First-principles data

crystal & space group & case & theory & remark & result & lab value \\
\hline
MnZrF$_6$ & R$\bar{3}$ & on the lattice of MnVF6 & r²SCAN+rVV10 & - & net moment 0.62 μB per atom & - \\
In$_5$GaAs$_6$ & P3m1 & - & DFT (PBEsol) & without LO-TO splitting & top optical phonon 243 cm⁻¹ & - \\
FePtNi & I4mm & +0.8% biaxial strain in the (110) plane & r2SCAN meta-GGA & - & strain normal to the (110) plane -0.990 % & - \\
Tl4Cu3AgS4 & I-42m & - & r²SCAN+rVV10 & - & density 8.143 g/cm³; mean distance to the nearest neighbour 2.620 Å; lattice constant a 5.591 Å; lattice constant c 16.23 Å; mean distance from Cu to its 4 nearest neighbours 2.426 Å; mean distance from Ag to its 4 nearest neighbours 2.572 Å & - \\
ScAlN$_2$ & P3m1 & -2.4% biaxial strain in the (0001) plane & r2SCAN meta-GGA & - & energy relative to the unstrained cell 13.05 meV/atom; mean in-plane stress, positive in tension -7.181 GPa & - \\
Sr2AgAuCo2Si4 & C222 & - & DFT (PBEsol) & - & net moment 0.22 μB per atom & - \\
Mg2SrS3 & P-3m1 & - & DFT-LDA & - & volume 19.9 Å³ per atom & - \\
InAsO$_4$ & Cmcm & - & MACE-MPA-0 (machine-learned potential) & - & volume 13.9 Å³ per atom & - \\
K$_2$Au$_2$I$_3$Cl & Cm & - & HSE06 hybrid DFT & - & computed band gap 4.02 eV & - \\
Sr$_3$In$_2$O$_5$Se & P4/mmm & on the lattice of Ba3In2O5Se & HSE12s & without LO-TO splitting & top optical phonon 677 cm⁻¹ & - \\
CoNi2AgAl4 & P4/mmm & - & SCAN & - & density of states within about 0.2 eV of the Fermi level 0.523 states/eV per atom & - \\
SiC & P3m1 & -1.5% biaxial strain in the (11-20) plane & GW (G0W0@HSE06) & - & computed band gap 2.86 eV & unstrained SiC (6H, P63mc): band gap 2.86 eV (298 K, indirect) \\
MgBeGeSiAs$_4$ & I$\bar{4}$ & - & DFT (PBEsol) & - & elastic Debye temperature 349.5 K & - \\
VTaGe$_4$ & C2/m & - & optB88-vdW & - & volume 16.3 Å³ per atom & - \\
NiCuTe & F$\bar{4}$3m & -3% biaxial strain in the (001) plane, other dimensions held & r2SCAN meta-GGA & - & lowest optical phonon at the zone centre (negative if imaginary) 132.0 cm⁻¹ & - \\
Ba$_2$ScTaO$_6$ & P4/mmm & - & DFT (PBEsol) & doubtful & hole mass (harmonic mean over directions) 0.718 m_e & - \\
AgCuIn & I4mm & -4.5% biaxial strain in the (100) plane, other dimensions held & HSE06 hybrid DFT & - & computed band gap 0.00 eV & - \\
GaPOS$_3$ & P1 & +1.2% uniaxial strain along [001] & mTASK & - & computed smallest direct gap 4.465 eV & - \\
NaLi3B2F10 & C2/m & -0.5% biaxial strain in the (001) plane & HISS & without LO-TO splitting & top optical phonon 1137 cm⁻¹ & - \\
ZrGaAl$_2$ & Fmmm & - & MACE-MPA-0 (machine-learned potential) & - & volume 17.2 Å³ per atom & - \\
K$_2$Na$_2$SiO$_4$ & C2/m & - & WC & - & volume 13.7 Å³ per atom & - \\
CuGaO$_2$ & I$\bar{4}$2d & - & HSE06 hybrid DFT & doubtful & computed smallest direct gap 0.408 eV & CuGaO2 (Pna21): optical gap 1.47 eV (at an unstated temperature, by diffuse reflectance, on a powder) \\
PdCuSb$_2$ & P$\bar{3}$m1 & - & DFT (PBEsol) & without LO-TO splitting & top optical phonon 222 cm⁻¹ & - \\
pyrargyrite (Ag$_3$SbS$_3$) & R3c & - & DFT (PBEsol) & - & volume 21.3 Å³ per atom & volume 21.91 Å³/atom (diffraction) \\